Simulation summary

crystal  space group  functional  plasma frequency [eV]  rms Fermi velocity [×10⁵ m/s]  resistivity times mean free path [×10⁻¹⁶ Ω m²]  lowest plasma frequency [eV]  highest plasma frequency [eV]  resistivity times mean free path along best axis [×10⁻¹⁶ Ω m²]  experiment
Mn₂FeSnN  No. 123  DFT-r2SCAN  3.64  4.37  17.5  3.51  3.71  17.1  -
MgRu₂Si  No. 63  DFT-r2SCAN  4.63  5.53  13.9  2.64  6.07  7.91  -
MgGa₄Sn  No. 2  DFT-r2SCAN  5.27  8.56  16.3  4.48  6.12  12.8  -
ScNi  No. 63  DFT-r2SCAN  4.58  4.25  10.5  3.09  5.72  7.19  -
TiFe₄P₂  No. 136  DFT-r2SCAN  3.20  2.77  15.5  3.06  3.46  13.8  -
TiMnNi₂Ir₂Al₂  No. 115  DFT-r2SCAN  4.22  4.84  13.9  3.50  5.37  8.52  -
Ti₄InBi  No. 65  DFT-r2SCAN  2.49  2.38  20.8  2.37  2.61  19.2  -
Ni₇Pt₅  No. 12  DFT-r2SCAN  4.83  3.78  9.59  4.31  5.49  7.84  -
SrPt₃Sb₂  No. 12  DFT-r2SCAN  3.41  4.62  21.0  2.54  4.60  11.8  -
Ba₄SbP₂  No. 122  r2SCAN+rVV10  1.36  1.55  49.3  1.35  1.37  48.4  -
Ag₂NiCr₃Se₈  No. 166  DFT-r2SCAN  2.10  3.41  39.4  2.08  2.11  38.4  -
Pd6SiAs2  P-62m  DFT-r2SCAN  4.14  4.50  15.7  3.80  4.30  14.7  -
Ca3RhP2  Pnma  DFT-r2SCAN  2.07  3.49  41.7  0.54  3.45  15.7  -
Ba₂Au₁₅Sn₂  No. 166  DFT-r2SCAN  3.72  5.78  22.0  3.07  4.76  14.7  -
Ba₄Ag  No. 87  DFT-r2SCAN  1.73  2.65  46.2  1.28  2.40  25.4  -
Y₃Pd₂Ag₃  No. 189  DFT-r2SCAN  3.83  4.21  15.7  3.57  3.95  15.3  -
Nb2PdGa3  P63/mmc  DFT-r2SCAN  2.92  4.26  26.0  2.46  3.68  17.1  -
Ca₂Ni₄GaGe₃  No. 115  DFT-r2SCAN  4.67  4.72  11.0  3.74  5.08  9.05  -
La₅YIn₃  No. 193  DFT-r2SCAN  1.95  2.16  31.6  1.74  2.31  21.7  -
MgTiPt  No. 164  DFT-r2SCAN  2.99  3.25  18.8  2.38  3.26  16.0  -
TlCuScS₃  No. 11  DFT-r2SCAN  1.90  2.71  38.1  1.02  2.72  18.6  -
Ni₃Cu  No. 47  DFT-r2SCAN  6.24  3.78  6.93  6.08  6.51  5.86  -
ordered Mg₀.₅Zn₀.₅Al  No. 139  DFT-r2SCAN  9.61  13.4  7.36  9.31  9.75  7.14  -
La₂CuAuAl₆  No. 99  DFT-r2SCAN  4.04  7.04  22.7  3.59  4.25  20.8  -
Cs₂RbTl₂Br₇  No. 139  r2SCAN+rVV10  2.25  6.50  64.9  0.06  2.76  43.3  -
NiTeSe  No. 156  r2SCAN+rVV10  4.52  6.23  16.1  4.41  4.57  15.9  -
Rh₂VSi  No. 139  DFT-r2SCAN  3.17  2.85  17.7  2.50  4.20  12.8  -
Al  No. 139  DFT-r2SCAN  13.18  16.5  4.77  12.08  13.69  4.44  Al (Fm-3m): plasma energy = 14.76 eV (Drude parameter), product of resistivity and mean free path = 7.6 10⁻¹⁶ Ω m² (single crystal, by Fuchs' model, residual resistivity against thickness)
ordered Ti₃In₀.₅Ga₀.₅  No. 187  DFT-r2SCAN  1.74  2.08  36.6  1.65  1.91  30.7  -
BaPd₂In₂  No. 12  DFT-r2SCAN  4.29  6.07  17.3  3.22  4.95  13.4  -
Hf₄GeC₂  No. 63  DFT-r2SCAN  3.49  4.72  19.6  2.80  4.24  13.4  -
La2MgIr4Sb3  P-4m2  DFT-r2SCAN  2.99  4.18  24.8  2.60  3.17  22.2  -